First-principles data

MoReS<sub>6</sub> (P4/m), under an applied pressure of 4 GPa | RPBE+SOC | DOS within ~0.2 eV of E<sub>F</sub> 0.344 states/eV per atom
BiSb (P6<sub>3</sub>/mmc) | PET-OMat-S (machine-learned potential) | volume 33 Å³/atom
NaGaO<sub>2</sub> (P3m1), with the lattice vectors of CuGaO<sub>2</sub> | HSE06 | calculated energy gap 1.9 eV
WCr<sub>2</sub>Si<sub>6</sub> (C222), (001) in-plane biaxial strain of +1% | PBEsol | volume 12 Å³/atom
Ba2TiMoO6 (Fm-3m) | CHGNet 0.3.0 (machine-learned potential) | modulus of rigidity (Hill average) 32.49 GPa | E<sub>VRH</sub> 90.38 GPa | Poisson's ratio (Hill) 0.391 | v<sub>L</sub> (polycrystal) 5.387 km/s | polycrystalline transverse sound velocity 2.282 km/s | Debye temperature derived from elastic moduli 321.1 K
Ta<sub>2</sub>RuCo (P4/mmm) | MACE-MPA-0 (machine-learned potential) (remark: not the ground state) | volume 15 Å³/atom
TiSi<sub>4</sub>C<sub>5</sub> (R3m) | PET-OMat-S (machine-learned potential) | volume 11 Å³/atom
HfZr<sub>2</sub>TiO<sub>8</sub> (P-4m2) | PBEsol (remark: doubtful: it includes the strain energy of another functional's geometry) | ΔE<sub>f</sub> -3.3 eV atom⁻¹
MgCdZn2O4 (Amm2), +1.6% uniaxial strain along [010] | PBEsol | unit-cell edge length a 3.296 Å | unit-cell edge length b 7.980 Å | unit-cell parameter c 8.243 Å | mass density 5.077 g/cm3 | average nearest-neighbor distance ⟨d<sub>NN</sub>⟩ 1.991 Å | minimum first-shell distance around Cd 2.124 Å
1T-HfS<sub>2</sub>, (0001) in-plane biaxial strain of +0.5% | PBE+D3(BJ) (remark: without LO-TO splitting) | highest-frequency Γ mode without LO–TO splitting 331 cm⁻¹ [measured: unstrained HfS2 (1T, P-3m1): highest zone-centre phonon = 340.2 cm⁻¹ (300 K, Raman scattering)]
SnMoS2Se2 (P3m1), +1.6% biaxial strain in the (0001) plane | PBE+D3(BJ) | DOS within ~0.2 eV of E<sub>F</sub> 0.221 states/eV per atom | E<sub>strained</sub> − E<sub>unstrained</sub> 5.227 meV per atom | mean in-plane normal stress in the tension-positive convention 2.467 GPa
Sn<sub>6</sub>S<sub>5</sub>Se (P-3m1) | MACE-MPA-0 (machine-learned potential) | incompressibility 56 GPa
SrPbTi<sub>2</sub>O<sub>6</sub> (Amm2), (001) in-plane biaxial strain of -3% | PBEsol | volume 13 Å³/atom
Sb<sub>2</sub>Se<sub>3</sub> (Pnma), (100) in-plane biaxial strain of +1.5% | PET-OMat-S+D3(BJ) (machine-learned potential) | E<sub>strained</sub> − E<sub>unstrained</sub> 2.827 meV per atom | mean in-plane normal stress in the tension-positive convention 1.104 GPa
HfSn<sub>3</sub>O<sub>8</sub> (P2/m), (001) in-plane biaxial strain of +1.2% | PBE | hole effective mass m<sub>h</sub>* harmonically averaged over directions 1.867 m0 | E<sub>strained</sub> − E<sub>unstrained</sub> 2.810 meV per atom | mean in-plane normal stress in the tension-positive convention 2.962 GPa
VAl (P-6m2), (0001) in-plane biaxial strain of +1.5% | PET-OMat-S (machine-learned potential) | volume 15 Å³/atom